## tetragonal ZrH₂
rev-vdW-DF2 results
atomic volume: 9.1 Å3/atom
experimental value: volume = 9.13 Å³/atom (diffraction)

## VP2 (space group C2/m)
rev-vdW-DF2 results
atomic volume: 13.7 Å3/atom

## Cl5 W1 (space group C2/m, monoclinic)
rev-vdW-DF2 results
remark: open d shells are described poorly without a U
atomic volume: 25.4 Å3/atom

## Rh1 Zn1 (space group Pm3̄m, cubic)
rev-vdW-DF2 results
atomic volume: 13.5 Å3/atom